{"compound": "ordered InSe0.5S0.5(100)", "space_group": "Pmn2_1", "system": "8.1 Å thin film", "method": "HSE06@PBE", "theoretical band gap [eV]": 1.54}
{"compound": "Cd2AsCl(11-20)", "space_group": "P3m1", "system": "4.5 Å thin film", "method": "r2SCAN+D3(BJ)", "ionisation energy [eV]": 5.71}
{"compound": "BaSrRu2O6", "space_group": "Amm2", "method": "r²SCAN", "DOS within ~0.4 eV of E_F [states/eV per atom]": 0.575}
{"compound": "ZrSn3S8", "space_group": "R-3m", "system": "P substituting for S (next to 3 Sn), 1 in 16", "method": "PBE", "net spin magnetization integrated over the cell [Bohr magnetons]": 0.991, "maximum atom-resolved spin moment [Bohr magnetons]": 0.202}
{"compound": "PtNiGe2", "space_group": "P2_1/c", "method": "PBEsol", "DOS within ~0.4 eV of E_F [states/eV per atom]": 0.298}
{"compound": "Li2TaNbO6", "space_group": "R3", "system": "neutral Li vacancy (site 2 of 2), 40-atom cell, from the pure elements", "method": "PBE", "remark": "doubtful: it includes the strain energy of another functional's geometry", "formation enthalpy [eV]": 5.01}
{"compound": "BAs", "space_group": "P-6m2", "system": "sheet, 1 layer", "method": "rev-vdW-DF2", "cleavage energy E_cl [J m⁻²]": 0.28}
{"compound": "HgZn3Se2Te2", "space_group": "Pmm2", "system": "neutral vacant zinc site (Va_Zn) (site 3 of 3), calculated in a cell of 32 atoms", "method": "PBEsol", "net spin magnetization integrated over the cell [Bohr magnetons]": 0.004, "maximum atom-resolved spin moment [Bohr magnetons]": 0.000}
{"compound": "Ge2SiC", "space_group": "P-4m2", "system": "neutral carbon-on-silicon antisite (C_Si), calculated in a cell of 32 atoms", "method": "r²SCAN", "DOS within ~0.4 eV of E_F [states/eV per atom]": 0.047}
{"compound": "ordered LiCl0.5Br0.5(110)", "space_group": "P4/mmm", "system": "10.7 Å thin film", "method": "MACE-MPA-0 (machine-learned potential)", "E_surf [J m⁻²]": 0.12}
{"compound": "SnSi3C2Ge2", "space_group": "P3m1", "system": "substitutional antimony impurity at the tin site (Sb_Sn), substituted fraction x = 1/4", "method": "r²SCAN", "lattice parameter along the a axis [Å]": 3.624, "lattice parameter c [Å]": 12.01, "average bond length at the dopant site (3 nearest neighbors) [Å]": 2.216, "atomic volume change ΔΩ/Ω_0 [%]": 0.670}
{"compound": "Sb2SeTe2", "space_group": "Pm", "system": "two-dimensional crystal, 2 monolayers", "method": "HSE06@PBE", "theoretical minimum vertical band gap [eV]": 0.649, "experimental value": "bulk Sb2SeTe2 (alloy, R-3m): band gap = 0.24 eV (300 K, infrared transmission)"}
{"compound": "AuAlTe2", "space_group": "R3m", "system": "Hg substituting for Al, 1 in 7", "method": "revPBE", "DOS within ~0.4 eV of E_F [states/eV per atom]": 0.183}
{"compound": "MnCoSn2O6", "space_group": "R3", "method": "SevenNet-l3i5 (machine-learned potential)", "remark": "not the ground state", "arithmetic mean of the Voigt and Reuss shear moduli [GPa]": 46.92, "aggregate Young's modulus Y (VRH) [GPa]": 126.8, "ω_max(Γ) of the simulation cell [cm^-1]": 586.6, "alloy formation enthalpy from the R32 parent compounds CoSnO3 and MnSnO3 [meV/atom]": 2.554}
{"compound": "hexagonal cadmium sulphide", "method": "PET-MAD-S 1.6 (machine-learned potential)", "volume per atom [Å³/atom]": 25.4, "experimental value": "volume = 25.12 Å³/atom (diffraction)"}
{"compound": "orthorhombic molybdenum digermanide(100)", "system": "6.3 Å thin film", "method": "PBE", "E_vac − E_F [eV]": 4.74}
{"compound": "L21 VMn2Al(110)", "system": "4.1 Å thin film", "method": "LDA", "remark": "doubtful", "DOS within ~0.2 eV of E_F [states/eV per atom]": 0.920, "spin polarisation near the Fermi level [%]": -44.37, "maximum atom-resolved spin moment [Bohr magnetons]": 2.265}
{"compound": "rock-salt lead(II) sulfide(001)", "system": "12.0 Å thin film", "method": "HSE06", "ionisation energy [eV]": 4.90, "experimental value": "PbS (Fm-3m): ionisation energy = 5 eV (photoemission threshold)"}
{"compound": "zinc-blende mercury selenide(110)", "system": "19.9 Å thin film", "method": "HSE06+D3(BJ)", "theoretical band gap [eV]": 0.52, "experimental value": "bulk HgSe (F-43m): band gap = 0.0 eV (zero-gap material)"}
{"compound": "strontiofluorite (strontium fluoride)", "system": "(110) face, 14.3 Å thin film", "method": "HSE06", "ionisation energy [eV]": 8.03, "experimental value": "SrF2 (Fm-3m): ionisation energy = 10.96 eV (printed as work function, Fermi energy plus half the gap)"}
{"compound": "TiMoS2Se2", "space_group": "P3m1", "system": "neutral interstitial molybdenum (Mo_i), calculated in a cell of 24 atoms", "method": "RPBE", "DOS within ~0.4 eV of E_F [states/eV per atom]": 0.527}
{"compound": "ZrTiN2Cl2", "space_group": "P2/m", "system": "sheet, 1 layer", "method": "LDA", "ionisation energy [eV]": 7.08}
{"compound": "GeBiSbTe4", "space_group": "R3m", "system": "two-dimensional crystal, 1-layer-thick film", "method": "rev-vdW-DF2", "theoretical minimum vertical band gap [eV]": 0.590, "experimental value": "bulk GeBiSbTe4 (trigonal, R-3m): band gap = 0.2 eV"}
{"compound": "Mg2CdZnO4", "space_group": "Cm", "system": "In substituting for Cd (site 2 of 2), 1 in 4", "method": "PBE", "substitution energy E_sub [eV]": 0.12}